Crystal; Space group; System; Theory; Atomic volume [Å³ per atom]; expt.
NaMgF3; Cmcm; started as Cmc21; PBEsol+D3; 11.0; NaMgF3 (Pnma): volume 11.17 Å³/atom (125 K, diffraction)
Mn₂NiHgAl₄; Pmmm; -; DFT-PBE; 14.4; -
Al₃FeCo₂Ni₂; I4mm; -; MACE-MPA-0 (machine-learned potential); 11.9; -
Ba2MnFeO6; P4/mmm; -; DFT-PBEsol; 12.0; -
rhombohedral barium titanate; -; -1.2% equibiaxial strain in (0001); DFT-PBE; 13.1; unstrained BaTiO3 (R3m): volume 12.84 Å³/atom (diffraction)
FeCoNi₂; F-43m; -; DFT-PBEsol; 10.7; -
InAlP₂; P-4m2; -; DFT (LDA); 22.2; -
Hf₂ZrS₅Se; P3m1; +0.75% equibiaxial strain in (0001); MACE-MPA-0+D3(BJ) (machine-learned potential); 22.4; -
HfZrN₂; P4/nmm; +1% equibiaxial strain in (001); DFT-PBE; 12.1; -
layered hexagonal MgMoN₂; -; -; PET-OMat-S (machine-learned potential); 10.0; volume 9.68 Å³/atom (298 K, diffraction)
Pb2TiRuO6; I4/m; +0.8% uniaxial strain along [001]; SevenNet-0 (machine-learned potential); 12.6; -
Al₂Mo; P4/mmm; -; PET-OMat-S (machine-learned potential); 19.1; -